When Ba₃Y₂O₅F₂ in I4/mmm is calculated with r²SCAN, the shortest Y–O bond length is 2.15 Å, the shortest Y–F bond length is 2.46 Å, the shortest Ba–F bond length is 2.66 Å and the shortest Ba–O bond length is 2.69 Å.
We ran r2SCAN with spin–orbit coupling on electrons in CuInSiTe4 in I-4 (remark: The undoped crystal's own electrons and holes change the coefficient by 10 μV/K or more up to 10¹⁸ per cm³ at 900 K, and the second set's often at heavier doping and lower temperature too. Those values hang on the gap, and on giving electrons and holes the same relaxation time. r2SCAN usually makes a gap too narrow. HSE06 gives these bands a gap of 1.51 eV) and found that its thermoelectric power (TEP) at 600 K with doping of 1e+18 per cubic centimetre is -630 μV/K, its thermoelectric power (TEP) at 600 K with doping of 1e+19 per cubic centimetre is -433 μV/K, its thermoelectric power (TEP) at 600 K with doping of 1e+20 per cubic centimetre is -243 μV/K and its thermoelectric power (TEP) at 600 K with doping of 1e+21 per cubic centimetre is -98 μV/K.
We ran PBEsol with spin–orbit coupling on L10 NbIr and found that its Tc with μ* = 0.10 is 7.4 K and its Tc with μ* = 0.16 is 4.6 K.
When rock-salt europium telluride is calculated with r2SCAN+rVV10 (remark: may be too low, without LO-TO splitting), the max. phonon frequency is 124 1/cm.
We ran HSE06 with spin–orbit coupling on holes in ZrTiO4 in P1 and found that its thermoelectric power (TEP) at 300 K with doping of 1e+18 per cubic centimetre is 646 μV/K, its thermoelectric power (TEP) at 300 K with doping of 1e+19 per cubic centimetre is 448 μV/K, its thermoelectric power (TEP) at 300 K with doping of 1e+20 per cubic centimetre is 254 μV/K and its thermoelectric power (TEP) at 300 K with doping of 1e+21 per cubic centimetre is 91 μV/K.
We ran HSE06 on NaSr₃RuO₆ in R3̄c and found that its high-frequency dielectric constant is 4.16, its refractive index n is 2.04, its n_max − n_min is 0.056, its normal-incidence reflectivity from ε∞ is 0.117 and its optical polarizability is 18.9 Å³ per formula unit.
We ran r2SCAN with spin–orbit coupling on electrons in BaB2O4 in R3c and found that its thermoelectric power (TEP) at 900 K with doping of 1e+18 per cubic centimetre is -556 μV/K, its thermoelectric power (TEP) at 900 K with doping of 1e+19 per cubic centimetre is -359 μV/K and its thermoelectric power (TEP) at 900 K with doping of 1e+20 per cubic centimetre is -174 μV/K.
When Cu₂MgSiSe₃S in Cm is calculated with r²SCAN, the peak center of the strongest Raman line is 264 1/cm, the integrated intensity of the strongest Raman line as a percentage of the total is 36, the absolute Raman efficiency of the dominant peak is 2500 ×10⁻⁹ per cm per sr, the combined scattering efficiency of all Raman-active modes is 7100 ×10⁻⁹ per cm per sr and the Tr(ε∞)/3 is 6.88.
When mohite (dicopper tin trisulfide) (300 K) is calculated with r²SCAN, the κL is 5.9 W m⁻¹ K⁻¹, the κL (isotopically pure) is 5.9 W m⁻¹ K⁻¹, the lattice thermal conductivity at a grain size of 100 nm is 2.8 W m⁻¹ K⁻¹, the lattice thermal diffusivity is 3.1 mm²/s, the isochoric heat capacity per unit volume is 1.91 MJ/(m³ K) and the heat-capacity-weighted anharmonic phonon linewidth as a percentage of frequency is 2.6. In experiments on it, the thermal conductivity is 2.38 W/(m K) (polycrystal, 94% dense, 323 K, less the electrons' part, laser flash).
We ran r²SCAN on tetragonal inverse spinel magnesium orthostannate and found that its linear strain along a (%) per 1% increase in volume is 0.34 and its percent c-axis strain at 1% volumetric strain is 0.32.
When Ag2CoCr2S6 in C2/m (at 300 K) is calculated with r²SCAN, the frequency ω at which the normalized cumulative κL of 100 nm grains reaches 50% is 93 1/cm and the frequency ω at which the normalized cumulative κL of 100 nm grains reaches 90% is 179 1/cm.
We ran r2SCAN with spin–orbit coupling on MgCuP in Pnma (remark: The undoped crystal's own electrons and holes change the coefficient by 10 μV/K or more up to 10¹⁸ per cm³ at 300 K, up to 10¹⁹ at 600 K and up to 10²⁰ at 900 K, and the second set's often at heavier doping and lower temperature too. Those values, of which some even have their sign reversed, hang on the gap, and on giving electrons and holes the same relaxation time. r2SCAN usually makes a gap too narrow. HSE06 gives these bands a gap of 0.50 eV) and found that its intrinsic thermopower at 300 K with a scattering rate proportional to the density of states is -180 μV/K, its intrinsic thermopower at 600 K with a scattering rate proportional to the density of states is -117 μV/K and its intrinsic thermopower at 900 K with a scattering rate proportional to the density of states is -102 μV/K.
When Bi2GeTe4 in R-3m is calculated with HSE06 with spin–orbit coupling, the undoped conductivity σ along lattice vector a divided by scattering time τ at 300 K is 0.24 ×10¹⁸ per Ω m s, the undoped conductivity σ along lattice vector a divided by scattering time τ at 600 K is 1.6 ×10¹⁸ per Ω m s, the undoped conductivity σ along lattice vector a divided by scattering time τ at 900 K is 4.3 ×10¹⁸ per Ω m s, the intrinsic electrical conductivity in the c direction divided by the relaxation time at 300 K is 0.016 ×10¹⁸ per Ω m s, the intrinsic electrical conductivity in the c direction divided by the relaxation time at 600 K is 0.25 ×10¹⁸ per Ω m s and the intrinsic electrical conductivity in the c direction divided by the relaxation time at 900 K is 1.0 ×10¹⁸ per Ω m s.
We ran r²SCAN on RbSr₄(BO₃)₃ in Ama2 (600 K) and found that its frequency ω at which the normalized cumulative κL of 100 nm grains reaches 50% is 47 1/cm and its frequency ω at which the normalized cumulative κL of 100 nm grains reaches 90% is 213 1/cm.
We ran r²SCAN on the O(1s) photoemission peak of pyroxene-type BiGaO₃ (reference: IrO2, in space group 136) and found that its core-electron binding energy (CEBE) measured from the VB top is 528.60 eV, its core-level shift is -1.40 eV, its initial-state core-level shift is -2.67 eV and its screening correction to the initial-state core-level shift is 1.27 eV.
We ran r2SCAN+rVV10 on Ba₂Mg₂P₃ in C2/m (300 K) and found that its κL is 3.1 W m⁻¹ K⁻¹, its κL (isotopically pure) is 3.1 W m⁻¹ K⁻¹, its lattice thermal conductivity at a grain size of 100 nm is 1.9 W m⁻¹ K⁻¹, its lattice thermal diffusivity is 2.1 mm²/s, its isochoric heat capacity per unit volume is 1.45 MJ/(m³ K) and its heat-capacity-weighted anharmonic phonon linewidth as a percentage of frequency is 1.9.
We ran HSE06 with spin–orbit coupling on hole-type charge carriers in BiScTeO₆ in P3̄1c and found that its thermoelectric power (TEP) at 900 K with doping of 1e+18 per cubic centimetre is 623 μV/K, its thermoelectric power (TEP) at 900 K with doping of 1e+19 per cubic centimetre is 427 μV/K, its thermoelectric power (TEP) at 900 K with doping of 1e+20 per cubic centimetre is 247 μV/K and its thermoelectric power (TEP) at 900 K with doping of 1e+21 per cubic centimetre is 113 μV/K.
When electrons in Sr2O(CN2) in R-3m is calculated with HSE06 with spin–orbit coupling, the thermoelectric power (TEP) at 300 K with doping of 1e+18 per cubic centimetre is -585 μV/K, the thermoelectric power (TEP) at 300 K with doping of 1e+19 per cubic centimetre is -388 μV/K, the thermoelectric power (TEP) at 300 K with doping of 1e+20 per cubic centimetre is -200 μV/K and the thermoelectric power (TEP) at 300 K with doping of 1e+21 per cubic centimetre is -66 μV/K.
When CsNaTiO₃ in Cmcm (300 K) is calculated with r²SCAN, the frequency ω at which the normalized cumulative κL of 100 nm grains reaches 50% is 88 1/cm and the frequency ω at which the normalized cumulative κL of 100 nm grains reaches 90% is 449 1/cm.
We ran r2SCAN+U on Li₆VCl₈ Suzuki phase and found that its shortest V–Cl bond length is 2.49 Å and its shortest Li–Cl bond length is 2.57 Å.
We ran r2SCAN+U on Mn2Al4Si5O18 in Cccm and found that its E_hull is 11 meV atom⁻¹ and its ρ is 2.67 g/cc. When Mn2Al4Si5O18 (indialite (beryl type), P6/mcc) is measured, the density is 2.706 g/cm³ (298 K, X-ray diffraction).
We ran r2SCAN+U and HSE06 on Ni-diopside (CaNiSi₂O₆) and found that its frequency of the strongest IR mode is 873 1/cm, its highest infrared intensity among the vibrational modes is 1068 km/mol, its infrared intensity sum is 7010 km/mol and its highest polar LO phonon frequency is 1128 1/cm.
When TlPrTe2 in R-3m is calculated with r2SCAN with spin–orbit coupling (remark: The undoped crystal's own electrons and holes change the coefficient by 10 μV/K or more up to 10¹⁸ per cm³ at 900 K, and the second set's often at heavier doping and lower temperature too. Those values hang on the gap, and on giving electrons and holes the same relaxation time. r2SCAN usually makes a gap too narrow. In the DFT code and without spin-orbit coupling, HSE06 gives these bands a gap of 0.95 eV), the intrinsic Seebeck coefficient at 600 K is 202 μV/K and the intrinsic Seebeck coefficient at 900 K is 122 μV/K.
When Mn₃Fe(PO₄)₄ in Pm is calculated with r2SCAN+U and HSE06, the εs is 9.2.